* η2-CuAl: DFT (PBEsol) density of states within about 0.2 eV of the Fermi energy 0.205 states/eV per atom
* CoCu3Al3 (R3m), +1.2% biaxial strain in the (0001) plane: MACE-MPA-0 (machine-learned potential) cell volume per atom 13 A^3/atom
* CSi5N8 (I-4): GFN1-xTB (tight binding) calculated bandgap energy 2.9 eV
* molybdenum tungsten oxide MoWO5 (Amm2): DFT (PBEsol) ΔH_f -2.1 eV atom⁻¹
* barium titanium tin oxide Ba2TiSnO6 (Pmm2), +0.8% uniaxial strain along [001]: DFT (PBE) cell volume per atom 14 A^3/atom
* CoNi2Cu3 (Pmmm), -2% uniaxial strain along [010]: DFT (PBE) cell parameter a 2.548 Å, b-axis length 3.463 Å, cell length c 7.727 Å, D_calc 8.936 g/cm3, ⟨d_NN⟩ 2.493 Å, distance from copper to the closest atom in its first coordination shell 2.521 Å
* MgCo3O4 (Pm): rigid-ion Morse (force field) (remark: without LO-TO splitting) highest optical phonon frequency at Γ 610 cm^-1
* Co4N (Pm-3m): PET-OMat-S (machine-learned potential) ΔH_f 0.0 eV atom⁻¹
* lanthanum scandium niobium oxide LaScNb2O8 (I-4), +1.5% uniaxial strain along [001]: DFT (PBEsol) (remark: doubtful) electron effective mass m* 3.66 m0
* hafnium zirconium tantalum selenide Hf2ZrTaSe8 (P2/m): r²SCAN+D3(BJ) cell parameter a 6.390 Å, b-axis length 3.680 Å, cell length c 12.40 Å, D_calc 7.183 g/cm3, ⟨d_NN⟩ 2.638 Å, lattice angle β of the conventional cell 90.06 deg
* NaAgClBr (R3m): PET-MAD-S 1.6 (machine-learned potential) lowest optical phonon frequency at Γ (imaginary shown as negative) 72.45 cm^-1
* SnZrS2Se2 (P3m1): GW (G0W0 from PBE) calculated bandgap energy 1.2 eV
* zinc-blende SiGe (F-43m): r2SCAN meta-GGA calculated bandgap energy 0.8 eV [experimental value: Si0.5Ge0.5 (alloy, amorphous): optical gap = 1.45 eV (film, hydrogenated a-Si,Ge:H, about 50 at.% Ge, glow discharge, Tauc plot)]
* Ge2N2O (Cmc2_1), +1% biaxial strain in the (001) plane: DFT-LDA electron effective mass m* 0.32 m0
* titanium hafnium sulfide TiHf2S6, two-dimensional structure: HSE06 hybrid DFT calculated E_g^dir 1.382 eV
* tetragonal Tl2201, +4.5% uniaxial strain along [110]: PET-MAD-S 1.6 (machine-learned potential) strain energy E_s 10.39 meV atom⁻¹, applied uniaxial stress (σ > 0 for tension) 4.500 GPa
* tetragonal zirconium oxide, +2% uniaxial strain along [110]: DFT (PBEsol) lowest optical phonon frequency at Γ (imaginary shown as negative) 93.12 cm^-1, orientationally averaged electronic relative permittivity ε_r,∞ 5.608, long-wavelength refractive index n_∞ averaged over polarisation directions 2.368 [experimental value: ZrO2 (tetragonal, P42/nmc): refractive index = 2.05 (film, visible region, approximate); unstrained ZrO2 (tetragonal, P42/nmc): electronic permittivity = 4.9 (orientation average)]
* rubidium manganese fluoride Rb3MnF6 (P-1): r2SCAN meta-GGA maximum local spin moment 3.740 μB
* CdSnHg2Se4 (Pmmm): WC density of states within about 0.2 eV of the Fermi energy 0.200 states/eV per atom
* YScAlN3 (P3m1), -2.4% uniaxial strain along [1-100]: DFT-LDA average transverse strain 0.638 %
* GaNaP2S7 (C2): DFT (PBE) D_calc 2.249 g/cm3, ⟨d_NN⟩ 2.177 Å, cell parameter a 8.702 Å, b-axis length 9.856 Å, cell length c 6.713 Å, lattice angle β of the conventional cell 103.5 deg
* BN (F-43m), -1% biaxial strain in the (001) plane: GW (G0W0 from LDA) calculated E_g^dir 10.97 eV [experimental value: BN (hexagonal layered, P63/mmc): smallest direct gap = 6.36 eV (film, 300 K, photocurrent excitation spectroscopy)]
* Li-Fe-Ga compound LiFe6Ga4 (R-3m), -4.5% biaxial strain in the (0001) plane: PW91 net spin moment 1.0 μB/atom
* BAs (boron monoarsenide), two-dimensional structure: HSE06 hybrid DFT calculated E_g^dir 1.175 eV
* In4AlP2Sb3 (R3m), +2.25% biaxial strain in the (0001) plane: DFT (PBEsol) lattice strain perpendicular to the (0001) planes -1.334 %
* Co-Ni-Cu compound CoNiCu2 (P3m1), -3% biaxial strain in the (0001) plane, other dimensions held: DFT-LDA net spin moment 0.5 μB/atom
* ZrGeO4 (zirconium orthogermanate) (Cmmm), +1% uniaxial strain along [100]: PET-OMAD-S (machine-learned potential) strain energy E_s 1.156 meV atom⁻¹, applied uniaxial stress (σ > 0 for tension) 3.297 GPa
* ordered Mg0.5Hg0.5In2S4 (F-43m), +3% biaxial strain in the (110) plane: DFT (PBEsol) hole conductivity effective mass (directional harmonic mean) 0.943 m0, strain energy E_s 14.48 meV atom⁻¹, mean biaxial stress (tension positive) 3.365 GPa
* scandium gallium oxide ScGaO3 (Pnma), +0.75% uniaxial strain along [001]: DFT (PBE) maximum distance from Ga to its first-shell neighbors 2.062 Å, average transverse strain -0.250 %
* Co-Ag-Cu compound CoAgCu (P3m1): DFT (PBE) cell parameter a 2.684 Å, cell length c 6.591 Å, D_calc 9.303 g/cm3, ⟨d_NN⟩ 2.577 Å
* BaAl2ZrO6 (R32): r2SCAN meta-GGA (remark: doubtful: it includes the strain energy of another functional's geometry) ΔH_f -3.2 eV atom⁻¹
* ZnPbSeTe (R3m): DFT (PBE) (remark: doubtful: the cell is unstable against strain in DFT) C11 43.81 GPa, C12 25.31 GPa, C13 24.42 GPa, C33 46.89 GPa, C44 -8.11 GPa